DFT results

Q: What does PET-OMAD-S (machine-learned potential) give for D022 vanadium trialuminide (I4/mmm, no. 139) (+1.5% axial strain in the [110] direction)?
A: The volume per atom is 14.6 A^3/atom.

Q: What does EAM (force field) give for CoNi$_{3}$Al$_{4}$ (Im$\bar{3}$m, no. 229)?
A: The volume per atom is 11.5 A^3/atom.

Task: estimate the GGA-PBEsol result for rock-salt strontium telluride (biaxial ε$_{∥}$ = +2.4%, (110) plane).
Answer: polycrystalline Poisson's ratio ν (Hill average) 0.230, isotropic aggregate V$_{P}$ 3.484 km s⁻¹, v$_{t}$ (polycrystal) 2.063 km s⁻¹ and Debye temperature (elastic) 203.8 K

In the lab, V (Im-3m) at ambient pressure shows a plasma energy of 5.29 eV (from infrared Drude fit, optical).
Task: estimate the GGA-PBEsol result for V (vanadium) (Im$\bar{3}$m, no. 229) (at 8 gigapascals).
Answer: N(E) within ~0.2 eV of E$_{F}$ 1.638 states/eV per atom, average Fermi velocity 4.279 10⁵ m/s, ħω_p (directional average) 8.779 eV and orientation-averaged ρλ product 3.245 10⁻¹⁶ Ω m²

Q: What does GGA-PBEsol give for L12 ScIn$_{3}$ (cell parameters taken from YIn$_{3}$)?
A: The N(E) within ~0.2 eV of E$_{F}$ is 0.500 states/eV per atom, the average Fermi velocity is 6.307 10⁵ m/s, the ħω_p (directional average) is 6.101 eV and the orientation-averaged ρλ product is 10.71 10⁻¹⁶ Ω m².

Experiment gives Ta2C (P-3m1) at ambient pressure a volume of 13.77 Å³/atom (293 K, diffraction).
Q: What does GGA-PBEsol give for alpha-tantalum hemicarbide (at 6 gigapascals)?
A: The volume per atom is 13.3 A^3/atom.

Q: What does GGA-PBEsol give for K$_{4}$ZnAs$_{2}$ (R$\bar{3}$m, no. 166) (biaxial ε$_{∥}$ = +2%, (0001) plane) (remark: without LO-TO splitting)?
A: The highest-frequency Γ mode without LO–TO splitting is 323 cm^-1.

In the lab, CdSe (α, P63mc) shows a formation enthalpy of -146.2 kJ/mol (298.15 K, vapour pressure).
Q: What does MACE-MPA-0 (machine-learned potential) give for CdSe (cadmium selenide) (P6$_{3}$/mmc, no. 194)?
A: The ΔH$_{f}$ is -0.45 eV atom⁻¹.

Experiment gives LiI (rock salt, Fm-3m) a band gap of 6.1 eV (mostly low-temperature values).
Q: What does GW (G₀W₀@PBE) give for zinc-blende LiI (F-43m)?
A: The calculated E$_{g}$^dir is 6.384 eV.

Q: What does PET-OMAD-S (machine-learned potential) give for Ga3AlAs4 (P-4m2) (remark: without LO-TO splitting)?
A: The highest-frequency Γ mode without LO–TO splitting is 368 cm^-1.

Task: estimate the r²SCAN result for NaAgCl2 (P4/mmm).
Answer: calculated E$_{g}$ 1.89 eV

As measured, Y (P63/mmc) has a resistivity of 72 μΩ cm (hexagonal, in the basal plane).
Q: What does GGA-PBEsol give for hcp yttrium (remark: doubtful)?
A: The phonon contribution to the basal-plane electrical resistivity at 300 K is 69.81 micro-ohm cm.